Calculated properties

* Sc₂O₂Se (I4/mmm): PBEsol density 4.610 g/cm^3, average distance from each atom to its closest neighbor 2.271 Å, lattice constant a 3.589 Å, lattice parameter c 11.24 Å, ⟨d⟩ from the Sc site to its 4 NNs 2.063 Å
* LiAgF₂ (I4̄2d): PBEsol density 5.105 g/cm^3, average distance from each atom to its closest neighbor 1.975 Å, lattice constant a 5.328 Å, lattice parameter c 7.004 Å, closest interatomic contact involving silver 2.349 Å
* simple cubic elemental tin: PBEsol density 7.061 g/cm^3, average distance from each atom to its closest neighbor 3.034 Å, lattice constant a 3.034 Å, ⟨d⟩ from the Sn site to its 6 NNs 3.034 Å; vs experiment: Sn (body-centred tetragonal, I41/amd): density = 7.28 g/cm³
* HfTaSi4 (F222): PBE density 8.494 g/cm^3, average distance from each atom to its closest neighbor 2.592 Å, lattice constant a 4.946 Å, lattice parameter b 8.507 Å, lattice parameter c 8.768 Å, ⟨d⟩ from the Ta site to its 10 NNs 2.768 Å
* CrFeCoCu (F4̄3m): PBEsol (remark: doubtful) density 8.350 g/cm^3, average distance from each atom to its closest neighbor 2.459 Å, ⟨d⟩ from the Cu site to its 8 NNs 2.459 Å
* cubic lead(II) titanate (Pm3̄m): PBE density 8.051 g/cm^3, average distance from each atom to its closest neighbor 2.149 Å, lattice constant a 3.969 Å, ⟨d⟩ from the Pb site to its 12 NNs 2.806 Å; vs experiment: a = 3.964 Å (cubic perovskite, cubic phase); PbTiO3 (tetragonal, P4mm): density = 7.94 g/cm³ (calculated from crystal structure)
* NaCuO (I4/mmm): r²SCAN density 3.817 g/cm^3, average distance from each atom to its closest neighbor 2.001 Å, lattice constant a 8.760 Å, lattice parameter c 4.651 Å, ⟨d⟩ from the Na site to its 4 NNs 2.342 Å; vs experiment: a = 8.861, c = 4.666 Å (diffraction)
* Na₂CeTe₂F (Cmmm): PBE density 3.990 g/cm^3, average distance from each atom to its closest neighbor 2.829 Å, lattice constant a 8.435 Å, lattice parameter b 9.693 Å, lattice parameter c 4.685 Å, ⟨d⟩ from the Ce site to its 2 NNs 2.343 Å